DFT results

[DFT-PBEsol] K2NiF4-type PbBa2O4: calculated E_gap = 1.4 eV; vs experimental value: band gap = 1.45 eV (powder, diffuse reflectance)
[DFT-r2SCAN] Cu5Pt [Cmmm, #65], under uniaxial strain of -1% in the [001] direction: electronic DOS in a window of about ±0.2 eV centered on the Fermi energy = 0.290 states/eV per atom, E(ε) − E(0) = 0.611 meV atom⁻¹, σ_uniaxial (tensile > 0) = -0.946 GPa
[DFT-HSE06] Pb3S2Se [P-3m1, #164], (0001)-plane biaxial strain: -2%: calculated minimum vertical band gap = 0.636 eV
[GFN1-xTB (tight binding)] SiGe7 [P-43m, #215], (110)-plane biaxial strain: +1% (remark: without LO-TO splitting): highest-frequency Γ mode without LO–TO splitting = 299 cm⁻¹
[DFT-PBEsol] InAlPAs [P3m1]: bulk elastic modulus = 68 GPa
[DFT-PBEsol] Sn5Si2C [P3m1, #156]: volumetric mass density = 5.290 g/cc, mean nearest-neighbour (NN) spacing = 2.477 angstrom, lattice constant a = 4.125 angstrom, unit-cell parameter c = 14.10 angstrom, average Sn-site bond length (first coordination sphere) = 2.690 angstrom
[PBE+U] CoKSbO4 [R-3, #148]: largest atomic spin magnetic moment = 2.720 μ_B
[PET-OMat-S (machine-learned potential)] In3P2As [Imm2, #44]: Hill shear modulus = 29.41 GPa, polycrystalline Young's modulus (Hill) = 74.70 GPa, Poisson's ratio (Voigt–Reuss–Hill average) = 0.270, calculated Vickers hardness (empirical relation) = 4.441 GPa, longitudinal acoustic velocity (polycrystalline average) = 4.387 km/s, polycrystalline transverse sound velocity = 2.463 km/s
[LAK] CrN [P-6m2, #187]: electronic DOS in a window of about ±0.2 eV centered on the Fermi energy = 0.735 states/eV per atom, mean Fermi speed = 3.226 10⁵ m/s
[DFT-r2SCAN] Al3MgB8 [Pmmm, #47], +3.6% biaxial strain in (001), no Poisson relaxation: electronic DOS in a window of about ±0.4 eV centered on the Fermi energy = 0.113 states/eV per atom, E(ε) − E(0) = 32.25 meV atom⁻¹, average of the two in-plane principal stresses (tension taken as positive) = 15.03 GPa
[DFT-PBEsol] CrTi3CN3 [Cm, #8], under uniaxial strain of -1% in the [001] direction: magnetic moment per atom = 0.2 Bohr magnetons per atom
[PET-OMat-S (machine-learned potential)] NbTiSi4 [C2/m], +1.5% biaxial strain in the (001) plane: E(ε) − E(0) = 4.683 meV atom⁻¹, average of the two in-plane principal stresses (tension taken as positive) = 3.347 GPa